Computed values

At the LDA level, hexagonal ordered Cu5Al0.5In0.5 in P-62m shows a calculated band gap of 0.00 eV.
At the HSE12 level, monoclinic FeCo4Ni8 in C2/m shows a calculated band gap of 0.00 eV.
According to evGW0@r2SCAN, monoclinic HgScAlSe2Te2 in C2 has a calculated band gap of 2.00 eV.
At the HSE06 level, tetragonal AgCd2AlTe4 in I-42m shows a calculated band gap of 1.79 eV.
According to PBEsol+DMFT, tetragonal HgFeRh4Al2 in P4/mmm has a calculated band gap of 0.00 eV.
At the PBEsol level, GeSi13 in Cm (at 1 GPa) shows a calculated band gap of 0.43 eV.
According to DD-r2SCANH, C6H2F2N2O in P212121 has a calculated band gap of 5.00 eV.
At the mBEEF level, rhombohedral CuGa4MnSe8 in R3m (biaxially strained by +4.5% in the (0001) plane) shows a calculated band gap of 0.00 eV.
According to HSEsol, monoclinic C4H2N2O4 in P2_1/c (under 1.5 GPa) has a calculated band gap of 3.67 eV.
When unstrained Sn (I41/amd) is measured, the band gap is 0 eV (a metal, no gap). According to HSE06, β-Sn in I41/amd (+2.4% uniaxial strain along [001]) has a calculated band gap of 0.00 eV.
According to r2SCAN+SOC, tetragonal ordered InP0.5Sb0.5 in P-4m2 (under 6 GPa) has a calculated band gap of 0.00 eV.
At the r2SCAN level, tetragonal Nb3Cu in P4/nmm shows a calculated band gap of 0.00 eV.
According to HSE06+D3(BJ), C28H24N2O4S4 in P-1 (at 0.5 GPa) has a calculated band gap of 1.84 eV.
At the HSE06 level, UCuSb in P63/mmc shows a calculated band gap of 0.00 eV.
According to HSE06, rhombohedral Nb4W2RuCu in R-3m has a calculated band gap of 0.00 eV.
As measured, unstrained GaTaO4 (P2/c) has a band gap of 4.61 eV (powder, diffuse reflectance). At the SG4 level, wolframite-type GaTaO4 (+3% (001) biaxial strain, out-of-plane dimension fixed) shows a calculated band gap of 3.37 eV.
According to PBEsol+DMFT, cubic Co3Ga in Pm-3m (+2% (001) biaxial strain, out-of-plane dimension fixed) has a calculated band gap of 0.00 eV.
According to evGW0@r2SCAN, monoclinic In2Al2BP5 in Cm has a calculated band gap of 1.54 eV.
At the r2SCAN level, monoclinic Rb2NbBr6 in C2/m shows a calculated band gap of 0.00 eV.
At the optPBE-vdW level, GaIn3AlN5 in R3m (-1.5% uniaxial strain along [11-20]) shows a calculated band gap of 0.15 eV.
According to HSE06, rhombohedral Nb2PtAl3 in R-3m has a calculated band gap of 0.00 eV.
At the HISS level, Zr2W2N3 in C2/m (+0.8% uniaxial strain along [100]) shows a calculated band gap of 0.00 eV.
According to r2SCAN+rVV10, rhombohedral Ti2CoNiSi2 in R3m (biaxially strained by +2% in the (0001) plane) has a calculated band gap of 0.00 eV.
Experimentally, unstrained TiGe2 (Fddd) has a band gap of 0 eV (metallic, no gap). At the OFR2 level, tetragonal TiGe2 in I4/mmm (lattice parameters set to MoGe2 values) shows a calculated band gap of 0.00 eV.
According to HSE06+D3(BJ), triclinic ordered Cd0.375Hg0.625O in P1 (under 2 GPa) has a calculated band gap of 1.57 eV.
According to HSE06, hexagonal MgZnSSe in P6_3mc has a calculated band gap of 3.11 eV.
According to HSE06, InGa6As6Sb in R3m (at 4 GPa) has a calculated band gap of 0.66 eV.
According to PBEsol, tetragonal ZrOS in P4/nmm (lattice parameters set to UOS values) has a calculated band gap of 1.09 eV.
According to vdW-DF-C09, tetragonal BaCdBiF in P4/nmm has a calculated band gap of 0.17 eV.
According to HSE06+D3, triclinic C14H16Cl2N2O6 in P-1 (under 1 GPa) has a calculated band gap of 2.50 eV.
According to PBE0, trigonal SrGaSiH in P3m1 (biaxially strained by +2.4% in the (10-10) plane) has a calculated band gap of 1.53 eV.
According to PBE0-1/3, orthorhombic Cs2SnBrCl3I2 in Aem2 has a calculated band gap of 3.43 eV.